Crystal, Symmetry, Functional, Result, measured
Pd2ZrIn, "Fm-3m, no. 225", PBE+D3, mean atomic volume 17.5 Å³/atom, -
monoclinic CuF2, "P2_1/c, no. 14", RPBE, unit cell dimension a 3.792 Å; lattice constant b 4.669 Å; cell parameter along the c axis 5.402 Å; beta 117.20 °, "a = 3.294, b = 4.568, c = 5.358 Å (4.2 K, neutron powder diffraction, on the paper's own axes)"
C15 Laves phase CeIr2, -, HSE06+D3, heat of formation -0.73 eV per atom, -
B1 PbSe, -, r2SCAN+D4, mean atomic volume 29.1 Å³/atom, "volume = 28.67 Å³/atom (298 K, diffraction)"